NbSe$_{6}$Sr$_{2}$Ti (P$\bar{3}$m1)
functional: LDA
atomic volume: 23.4 Å³ per atom

SiC (R3m)
functional: PBEsol
atomic volume: 10.5 Å³ per atom
measured: SiC (P3m1): volume = 10.33 Å³/atom (diffraction)

MoS$_{5}$Se$_{3}$W$_{3}$ (Pm), at 4 GPa
functional: GFN1-xTB (tight binding)
atomic volume: 16.8 Å³ per atom

N$_{3}$Nb$_{2}$Ta (Cm), -0.75% uniaxial strain along [010]
functional: PET-MAD-S 1.6 (machine-learned potential)
atomic volume: 10.8 Å³ per atom

RuSi2 (Fm-3m)
functional: PET-OMat-S (machine-learned potential)
atomic volume: 15.3 Å³ per atom

Ruddlesden-Popper HfO$_{4}$Sr$_{2}$, +1% uniaxial strain along [100]
functional: PBE
atomic volume: 15.6 Å³ per atom

Mn$_{2}$Se$_{4}$Zn (Fd$\bar{3}$m)
functional: MACE-MPA-0 (machine-learned potential)
atomic volume: 21.8 Å³ per atom

perovskite-type BInSc$_{3}$
functional: PBEsol
atomic volume: 19.9 Å³ per atom
measured: volume = 18.96 Å³/atom (diffraction)